DFT results

Formula; Symmetry; Case; experiment; Functional; Remark; Energy of formation [eV per atom]
tetragonal CuSnO2; P4mm; 2D sheet, 1-layer; -; r²SCAN; doubtful: it includes the strain energy of another functional's geometry; -0.92
rhombohedral ScIn3Ga2Al2O12; R3; -; -; PBE; -; -2.19
monoclinic NbWSe4; Cm; -; -; PET-OMAD-S (machine-learned potential); doubtful: it includes the strain energy of another functional's geometry; -0.75
trigonal MnZnOTe; P3m1; -; -; PBE; -; -0.60
trigonal In2Ga2SSe3; P3m1; -; -; LDA; doubtful: it includes the strain energy of another functional's geometry; -0.50
trigonal CaPb3I8; P-3m1; -; -; r2SCAN+rVV10; -; -1.29
monoclinic Na5InSe2S2; P21; -; -; vdW-DF-cx; -; -1.14
monoclinic Ga2Al2NAs2P; Cm; -; -; PBE; -; -0.42
trigonal B3As2Sb; P3m1; -; -; revTPSS; doubtful: it includes the strain energy of another functional's geometry; 0.18
monoclinic In2GaAlSe6; Cm; 2D sheet, 1-layer; -; PET-OMat-S+D3(BJ) (machine-learned potential); -; -0.49
orthorhombic Mg2SnO4; Pbam; -; -; r²SCAN; doubtful: it includes the strain energy of another functional's geometry; -2.46
monoclinic In3GaP3As; Cm; -; -; PBE; -; -0.26
K2PtCl6-type Rb2HfCl6; -; -; -; PBE; -; -2.05
monoclinic ScGa2Al3N6; C2/m; -; -; PBE; -; -0.86
orthorhombic WMoSi4; Cmmm; -; -; PBEsol; doubtful: it includes the strain energy of another functional's geometry; -0.53
rhombohedral PtPd2Bi3; R-3c; -; -; PET-OMAD-S (machine-learned potential); -; -0.31
1T-PtTe2; -; -; formation enthalpy -81 kJ/mol (powder, 298.15 K, calorimetry); LDA; -; -0.43
monoclinic In2Ga4PSb5; Pm; -; -; SevenNet-l3i5 (machine-learned potential); -; -0.16
orthorhombic Sr3Zn4Sb4; Immm; -; -; revPBE; doubtful: it includes the strain energy of another functional's geometry; -0.47
CoPtGeSi; Pmn21; -; -; PBE; doubtful: it includes the strain energy of another functional's geometry; -0.46
monoclinic NbWS4; Cm; 2D sheet, 1-layer; -; MACE-MPA-0 (machine-learned potential); doubtful: it includes the strain energy of another functional's geometry; -0.93
monoclinic Na8Ti3SnO12; C2; -; -; r2SCAN+D3(BJ); doubtful: it includes the strain energy of another functional's geometry; -2.52
orthorhombic RuIrNiSi6; Imm2; -; -; MACE-MPA-0 (machine-learned potential); -; -0.40
monoclinic Cd3HgSe4; Pm; -; -; PBE; -; -0.53
trigonal Sn4SeS7; P3m1; -; -; PET-OMAD-S+D3(BJ) (machine-learned potential); -; -0.56
orthorhombic MgCd2ZnS4; Amm2; -; -; MACE-MPA-0 (machine-learned potential); -; -0.85
orthorhombic MgHfZrO5; Amm2; -; -; MACE-MPA-0 (machine-learned potential); -; -3.40
cubic Co3Ag; Pm-3m; -; -; PBEsol; -; 0.36
orthorhombic Hf3Ni2Si3; Cmcm; -; -; LDA; doubtful: it includes the strain energy of another functional's geometry; -0.94
monoclinic Al3Ga3As4Sb2; Cm; -; -; WC; doubtful: it includes the strain energy of another functional's geometry; -0.28
trigonal Ge2Al2S5; P-3m1; -; -; rev-vdW-DF2; -; -0.77
orthorhombic WMo; Ama2; -; -; PBE; doubtful: it includes the strain energy of another functional's geometry; 0.09